Calculations on conduction electrons in cubic CaAuBi with HSE06+SOC yield a thermopower S with 1e+18 carriers/cm³ at 900 K of -77 μV/K, a thermopower S with 1e+19 carriers/cm³ at 900 K of -77 μV/K, a thermopower S with 1e+20 carriers/cm³ at 900 K of -79 μV/K and a thermopower S with 1e+21 carriers/cm³ at 900 K of -57 μV/K. With r2SCAN, we obtain for NaSm3GeS7 in #173 an average energy of the polar longitudinal-optic modes of 32 meV. Calculations on Mg3Mn2O8 in Cmce with r2SCAN+U (remark: without LO-TO splitting) yield a highest-frequency Γ mode without LO–TO splitting of 868 1/cm. With r2SCAN and r2SCAN+rVV10, we obtain for Ca2ZnSbAs in #11 an electronic contribution to the dielectric constant of 9.85, an ionic contribution to the dielectric constant of 6.89, a refractive index of 3.14, a Δn of 0.526, an electronic zero-frequency reflectivity R(0) of 0.267 and an αe of 24.3 Å³ per formula unit. With r2SCAN, we obtain for Zr2RuPdBi2 in #122 a Zr root mean square displacement (1D RMSD) at 298 K of 0.070 Å, a Ru root mean square displacement (1D RMSD) at 298 K of 0.069 Å, a Pd root mean square displacement (1D RMSD) at 298 K of 0.074 Å and a Bi root mean square displacement (1D RMSD) at 298 K of 0.071 Å. With r2SCAN+rVV10, we obtain for AlSiS in #166 (at T = 600 K) a κL of 13 W/(m·K), a phonon thermal conductivity of the isotopically pure crystal of 13 W/(m·K), a lattice thermal conductivity at a grain size of 100 nm of 8.5 W/(m·K), a phonon thermal diffusivity Dph of 6.9 mm²/s, a volumetric specific heat at constant volume of 1.84 MJ/(m³ K) and a heat-capacity-weighted relative anharmonic linewidth (% of phonon frequency) of 1.3. With r2SCAN, we obtain for boron subarsenide (B6As) in #166 (remark: without LO-TO splitting) a highest-frequency Γ mode without LO–TO splitting of 1022 1/cm. With PBEsol+SOC, we obtain for HfPdPtAu in I-4m2 a Tc (μ* = 0.10) of 0.00 K and a Tc (μ* = 0.16) of 0.00 K. With HSE06, we obtain for Zn2AuGaTe4 in #121 an electronic contribution to the dielectric constant of 9.13, a refractive index of 3.02, a Δn of 0.037, an electronic zero-frequency reflectivity R(0) of 0.253 and an αe of 40.1 Å³ per formula unit. With r2SCAN and PBEsol+U, we obtain for Cu2ScO4 in #88 a frequency of the most intense IR-active phonon of 506 1/cm, an absolute infrared intensity of the most intense band of 1009 km/mol, an infrared intensity sum of 4105 km/mol and a highest longitudinal-optic (LO) polar mode frequency of 644 1/cm. With HSE06+SOC, we obtain for Ba3Cd2Sb4 in C2/m an intrinsic Seebeck coefficient at 300 K of -22 μV/K, an intrinsic Seebeck coefficient at 600 K of -15 μV/K and an intrinsic Seebeck coefficient at 900 K of -15 μV/K. Calculations on InSbSe4 in P2/m with HSE06+SOC yield an intrinsic Seebeck coefficient at 300 K with DOS scattering of -155 μV/K, an intrinsic Seebeck coefficient at 600 K with DOS scattering of -132 μV/K and an intrinsic Seebeck coefficient at 900 K with DOS scattering of -134 μV/K. With r2SCAN, we obtain for monoclinic Cu2SiS3 a Cu root mean square displacement (1D RMSD) at 298 K of 0.119 Å, a Si root mean square displacement (1D RMSD) at 298 K of 0.082 Å and a S root mean square displacement (1D RMSD) at 298 K of 0.088 Å. With HSE06, we obtain for conduction electrons in NdIrSi3 in #107 a thermopower S with 1e+18 carriers/cm³ at 600 K of 7 μV/K, a thermopower S with 1e+19 carriers/cm³ at 600 K of 7 μV/K, a thermopower S with 1e+20 carriers/cm³ at 600 K of 7 μV/K and a thermopower S with 1e+21 carriers/cm³ at 600 K of 6 μV/K. Calculations on terbium(III) sulfide (Tb2S3) in #62 (at T = 300 K) with r2SCAN yield a κL of 3.5 W/(m·K), a phonon thermal conductivity of the isotopically pure crystal of 3.5 W/(m·K), a lattice thermal conductivity at a grain size of 100 nm of 2.5 W/(m·K), a phonon thermal diffusivity Dph of 2.0 mm²/s, a volumetric specific heat at constant volume of 1.76 MJ/(m³ K) and a heat-capacity-weighted relative anharmonic linewidth (% of phonon frequency) of 1.8. With r2SCAN, we obtain for In3GaN4 in #8 (remark: signs depend on the cell's orientation) a piezoelectric matrix element d31 (strain-charge form) of 3.8 pC/N, a piezoelectric matrix element d32 (strain-charge form) of 0.6 pC/N, a piezoelectric matrix element d33 (strain-charge form) of -4.2 pC/N and a piezoelectric matrix element d35 (strain-charge form) of 1.6 pC/N. With r2SCAN, we obtain for Zn2Sn2AsP3 in #5 (at T = 300 K) a third-order force as a percentage of the second-order force for classical thermal displacements of 17, a % of heat-carrying phonon scattering from 4ph processes of 10 and a percentage contribution of tunneling to thermal conductivity of 0.00. With r2SCAN, we obtain for L12 PdCu3 in Pm-3m a Raman efficiency of the strongest peak of 0 ×10⁻⁹ per cm per sr and a differential Raman cross section per unit volume summed over all lines of 0 ×10⁻⁹ per cm per sr. Calculations on SrBiO(AsO4) in #2 (at T = 600 K) with r2SCAN yield a median mean free path Λ of thermal energy carriers of 13 nm, a thermal-conductivity-weighted median phonon group velocity of 2.2 km s⁻¹ and a median heat-carrier lifetime of 5.3 ps. With r2SCAN, we obtain for PdPtF6 in #148 (at T = 600 K) a third-order force as a percentage of the second-order force for classical thermal displacements of 25, a % of heat-carrying phonon scattering from 4ph processes of 21 and a percentage contribution of tunneling to thermal conductivity of 9. With r2SCAN, we obtain for tetragonal scheelite bismuth vanadate (at T = 300 K) a κL of 1.6 W/(m·K), a phonon thermal conductivity of the isotopically pure crystal of 1.6 W/(m·K), a lattice thermal conductivity at a grain size of 100 nm of 1.6 W/(m·K), a phonon thermal diffusivity Dph of 0.65 mm²/s, a volumetric specific heat at constant volume of 2.52 MJ/(m³ K) and a heat-capacity-weighted relative anharmonic linewidth (% of phonon frequency) of 6.7. Measurements on BiVO4 (C2/c) find a thermal conductivity of 1.74 W/(m K) (polycrystal, 96% dense, 295 K, laser flash diffusivity with DSC heat capacity). Calculations on titanium dioxide-II with r2SCAN yield an average vibrational frequency of the titanium atoms of 295 1/cm and an average vibrational frequency of the oxygen atoms of 442 1/cm. Calculations on tantalum phosphide (TaP) in #109 with r2SCAN yield an average vibrational frequency of the tantalum atoms of 156 1/cm and an average vibrational frequency of the phosphorus atoms of 359 1/cm. With r2SCAN+rVV10, we obtain for SiTeS in #14 (at T = 600 K) a κL of 0.92 W/(m·K), a phonon thermal conductivity of the isotopically pure crystal of 0.92 W/(m·K), a lattice thermal conductivity at a grain size of 100 nm of 0.79 W/(m·K), a phonon thermal diffusivity Dph of 0.67 mm²/s, a volumetric specific heat at constant volume of 1.37 MJ/(m³ K) and a heat-capacity-weighted relative anharmonic linewidth (% of phonon frequency) of 3.5.